Calculated properties

Within DFT (r2SCAN), hexagonal Pu2O3 (under uniaxial strain of +1.2% in the [11-20] direction) is found to have a largest spin moment on one atom of 4.330 μB, an energy relative to the unstrained cell of 0.833 meV/atom and a uniaxial stress, positive in tension of 1.579 GPa. Experiment gives Pu2O3 (P-3m1) an ordered moment of 0.6 μB (for Pu, below 19 K, by neutron diffraction, on a polycrystal).